- ZrTaN2 (space group P-6m2), on the lattice of ZrMoN2: WC D(E) averaged from about 0.2 eV below to about 0.2 eV above EF 0.432 states/eV per atom, mean carrier speed at the Fermi energy 6.359 10⁵ m/s
- HfTi3O8 (space group P2/m, #10), biaxial ε∥ = -0.5%, (001) plane: PBEsol unit cell dimension a 4.616 Å, unit-cell parameter b 3.004 Å, unit-cell edge length c 9.345 Å, volumetric mass density 5.768 g/cm^3, ⟨dNN⟩ 1.967 Å, shortest Hf–X distance (X in the first shell) 2.034 Å
- RuAl5Cu (space group P-6m2, #187): PBE (remark: doubtful: the k-mesh, or the interpolation on it, may be too coarse) unit cell dimension a 2.881 Å, unit-cell edge length c 29.63 Å, volumetric mass density 4.671 g/cm^3, ⟨dNN⟩ 2.635 Å
- cubic perovskite YAlO3 (space group Pm-3m): r2SCAN volume per atom 10.0 Å3/atom [observed: YAlO3 (P63/mmc): volume 12.34 Å³/atom (diffraction)]
- orthorhombic YbH2, uniaxial ε_[100] = +2%, ε⊥ = 0: PBEsol (remark: 4f levels left out) energy difference ΔE with respect to the unstrained lattice 0.959 meV/atom
- SrCaO2 (space group P4/mmm, #123): PET-OMat-S (machine-learned potential) bulk modulus K 92 GPa
- TaTiRu2 (space group P4/mmm): PBE volumetric mass density 11.72 g/cm^3, ⟨dNN⟩ 2.691 Å, unit cell dimension a 3.107 Å, unit-cell edge length c 6.326 Å, Ti-site bond length averaged over the 14 nearest neighbours 2.868 Å
- WMoO6 (space group P4mm, #99): PBE formation energy from the elements -2.04 eV per atom
- MoNiSi4 (space group R-3m), at 2 GPa: rev-vdW-DF2 (remark: doubtful) D(E) averaged from about 0.2 eV below to about 0.2 eV above EF 0.246 states/eV per atom
- CaTiO2Se (space group Pmm2, #25): r2SCAN formation energy from the elements -2.57 eV per atom
- CoNi3Ge2Si2 (space group Pm, #6), biaxial ε∥ = -1.2%, (001) plane: PBEsol volume per atom 12.2 Å3/atom
- K2CoI4 (space group P21/m, #11), biaxial ε∥ = +1.6%, (001) plane: PBEsol maximum first-shell bond length around cobalt 2.544 Å, relative change in the (001) interplanar spacing -1.508 %